First-principles data

| Formula | Space group | Case | Method | Remark | Result | lab value |
|---|---|---|---|---|---|---|
| FeSi-type RuSi | P213 | - | HSE12s | - | calculated maximum gap around the Fermi energy 0.768 eV; calculated ε(lowest unoccupied) − ε(highest occupied) 0.768 eV | band gap 0.31 eV (activated resistivity) |
| Cr12Ir3Rh | Fm-3 | - | r2SCAN meta-GGA | - | average volume per atom 12.2 Å³ per atom | - |
| BaSrW2O8 | I-4 | - | r2SCAN meta-GGA | - | enthalpy of formation -2.87 eV/atom | - |
| (11-20) rubidium nickel tribromide surface | P63/mmc | 7.2 Å film | GGA-PBEsol | not the ground state | specific surface energy 0.13 J/m2 | - |
| CaFeCoC2 | I-4m2 | Cd-on-Ca substitution (Cd_Ca), 1 in 5 | r2SCAN meta-GGA | - | substitutional energy 3.05 eV | - |
| MnI4 | P-1 | neutral Mn interstitial (Mn_i), 30-atom cell, Mn-rich | rVV10 | - | formation enthalpy -1.04 eV | - |
| AlB2-type vanadium diboride | - | - | r2SCAN+D3(BJ)-ATM | - | mean density of states in a window of roughly ±0.2 eV centred on E_F 0.379 states/eV per atom; mean Fermi speed 5.148 10⁵ m/s | - |
| Sc3RhGaAl2Sn2 | - | thin film exposing the (010) face, about 12 Å thick ({10-10} on the underlying hexagonal axes), with Hf for the outermost Sc | BEEF-vdW | - | mean density of states in a window of roughly ±0.2 eV centred on E_F 0.328 states/eV per atom | - |
| TlHCl2 | P21/m | Pb substituting for Tl, 1 in 8 | r2SCAN+rVV10 | doubtful | substitutional energy 1.31 eV | - |
| BaIrNiZn | R3m | Au substituting for Zn, 1 in 8 | r2SCAN meta-GGA | - | substitutional energy 0.25 eV | - |
| double perovskite strontium aluminum tantalate | Fm-3m | Hg-on-Al substitution (Hg_Al), 1 in 4 | BEEF-vdW | doubtful: it includes the strain energy of another functional's geometry | substitutional energy 10.49 eV | - |
| Ta5V5Ge6 | Amm2 | Ga-on-Ge substitution (Ga_Ge) (site 2 of 4), 1 in 12 | GGA-PBEsol | - | substitutional energy 0.36 eV | - |
| La2Ru5Si4 | Fmmm | neutral Si interstitial, 33-atom cell, from the pure elements | r2SCAN+SOC | doubtful: it includes the strain energy of another functional's geometry | formation enthalpy 1.85 eV | - |
| luzonite Cu3AsS4 | - | Pb-on-As substitution (Pb_As), 1 in 4 | TM | - | mean density of states in a window of roughly ±0.4 eV centred on E_F 0.339 states/eV per atom | - |
| (101) Nb2WSi2 surface | P4/mbm | 9.3 Å film | r2SCAN meta-GGA | - | specific surface energy 2.53 J/m2 | - |
| SrMgRh4 | F-43m | Cu-on-Rh substitution (Cu_Rh), 3.12% Cu | GGA-PBEsol | - | mean density of states in a window of roughly ±0.4 eV centred on E_F 1.066 states/eV per atom | - |